{"compound": "tetragonal intermetallic MnPtCu2", "space_group": "No. 123", "system": "2.5 GPa", "method": "LDA", "cell volume per atom [Å3/atom]": 12.3}
{"compound": "WIr4", "space_group": "I4/m", "method": "PBEsol", "cell volume per atom [Å3/atom]": 14.3}
{"compound": "MgZn3S4", "space_group": "P-43m", "method": "HSE06", "cell volume per atom [Å3/atom]": 20.6}
{"compound": "TaNb2WC4", "space_group": "R3m", "system": "R3m order with 20% unlike pairs", "method": "r2SCAN", "cell volume per atom [Å3/atom]": 11.0}
{"compound": "cubic Sr2CrNbO6 (strontium chromium niobium oxide)", "space_group": "No. 225", "system": "collinear AFM, moments changing sign from one (001) plane to the next", "method": "PBEsol", "cell volume per atom [Å3/atom]": 12.0}
{"compound": "tetragonal intermetallic W2RuCu", "space_group": "No. 123", "method": "PET-OMat-S (machine-learned potential)", "cell volume per atom [Å3/atom]": 14.5}
{"compound": "orthorhombic ordered Mg0.75Zn0.25O", "space_group": "No. 47", "system": "(100)-plane biaxial strain: +2%", "method": "rigid-ion Morse (force field)", "cell volume per atom [Å3/atom]": 9.7}
{"compound": "monoclinic MgNi2O3 (magnesium nickel oxide)", "space_group": "No. 12", "method": "rigid-ion Morse (force field)", "cell volume per atom [Å3/atom]": 9.3}
{"compound": "Cs2NiRhS4", "space_group": "P2/c", "method": "r2SCAN", "cell volume per atom [Å3/atom]": 22.3}
{"compound": "orthorhombic intermetallic Pt6Cu2Zn", "space_group": "No. 69", "method": "PET-OMat-S (machine-learned potential)", "cell volume per atom [Å3/atom]": 14.6}
{"compound": "orthorhombic discandium trisulfide (Sc2S3)", "space_group": "No. 70", "method": "SevenNet-l3i5 (machine-learned potential)", "cell volume per atom [Å3/atom]": 21.5}
{"compound": "rhombohedral PtW2Te3Se3", "space_group": "No. 146", "method": "r2SCAN+rVV10", "cell volume per atom [Å3/atom]": 24.3}
{"compound": "orthorhombic Ta2MoAs6 (tantalum molybdenum arsenide)", "space_group": "No. 21", "method": "mBEEF", "cell volume per atom [Å3/atom]": 16.4}
{"compound": "hexagonal Mg4Nb2O9 (magnesium niobium oxide)", "space_group": "No. 176", "expt.": "Mg4Nb2O9 (P-3c1): volume = 10.79 Å³/atom (diffraction)", "method": "MACE-MPA-0+D3(BJ) (machine-learned potential)", "cell volume per atom [Å3/atom]": 11.3}
{"compound": "LaSF", "space_group": "P63/mmc", "expt.": "LaSF (P4/nmm): volume = 19.09 Å³/atom (diffraction)", "method": "r2SCAN", "cell volume per atom [Å3/atom]": 19.6}
{"compound": "monoclinic PAs3Te6", "space_group": "No. 11", "method": "r2SCAN", "cell volume per atom [Å3/atom]": 31.2}
{"compound": "tetragonal intermetallic Co4Cu5", "space_group": "No. 139", "method": "PBEsol", "cell volume per atom [Å3/atom]": 10.9}
{"compound": "θ-Al2Cu", "system": "[100] axis strained uniaxially by -0.75%", "expt.": "unstrained Al2Cu (I4/mcm): volume = 14.96 Å³/atom (diffraction)", "method": "HSE06", "cell volume per atom [Å3/atom]": 14.7}
{"compound": "K2PbSnO4", "space_group": "P-6m2", "method": "r2SCAN", "cell volume per atom [Å3/atom]": 20.0}
{"compound": "tetragonal ordered Ta1.5Nb0.5Mo", "space_group": "No. 123", "method": "PBEsol", "cell volume per atom [Å3/atom]": 16.7}
{"compound": "Ba3SiF2", "space_group": "Immm", "method": "r2SCAN", "cell volume per atom [Å3/atom]": 28.3}
{"compound": "TiCo6Al6", "space_group": "Immm", "method": "EAM (force field)", "remark": "doubtful: it relaxed to a cell whose proportions differ from the given one's by over 8%", "cell volume per atom [Å3/atom]": 14.6}
{"compound": "monoclinic Cu4Al2InBS8", "space_group": "No. 5", "system": "(001)-plane biaxial strain: +0.5%", "method": "PET-OMAD-S (machine-learned potential)", "cell volume per atom [Å3/atom]": 17.6}
{"compound": "Sb8SeS5Te6", "space_group": "Pm", "method": "rev-vdW-DF2", "cell volume per atom [Å3/atom]": 28.5}
{"compound": "tetragonal Y2Co4Si3P", "space_group": "No. 99", "system": "ferromagnetic configuration", "method": "SOGGA", "cell volume per atom [Å3/atom]": 13.8}
{"compound": "tetragonal CaAg2Ge2 (calcium silver germanide)", "space_group": "No. 139", "system": "(001)-plane biaxial strain: +4.5%", "expt.": "unstrained CaAg2Ge2 (I4/mmm): volume = 20.49 Å³/atom (diffraction)", "method": "PET-OMAD-S (machine-learned potential)", "cell volume per atom [Å3/atom]": 20.7}
{"compound": "monoclinic bismuth tungsten oxide (Bi2WO6)", "space_group": "No. 12", "system": "[010] axis strained uniaxially by -4.5%", "expt.": "unstrained Bi2WO6 (C2/m): volume = 14.40 Å³/atom (diffraction)", "method": "PBEsol", "cell volume per atom [Å3/atom]": 13.6}
{"compound": "tetragonal Pb3Cd2S5 (lead cadmium sulfide)", "space_group": "No. 139", "system": "(100)-plane biaxial strain: +0.75%", "method": "r2SCAN", "cell volume per atom [Å3/atom]": 24.5}
{"compound": "hexagonal intermetallic Pt2Sn", "space_group": "No. 194", "method": "HSE06", "cell volume per atom [Å3/atom]": 16.9}
{"compound": "Rb3RhH6", "space_group": "Fm-3m", "system": "at 3 GPa", "method": "r2SCAN", "cell volume per atom [Å3/atom]": 14.9}
{"compound": "monoclinic ordered NiGe0.4Si0.6", "space_group": "No. 10", "system": "4.5 GPa", "method": "PBEsol", "cell volume per atom [Å3/atom]": 11.7}
{"compound": "orthorhombic Cs2PdS2 (cesium palladium sulfide)", "space_group": "No. 36", "method": "PET-OMat-S (machine-learned potential)", "cell volume per atom [Å3/atom]": 31.0}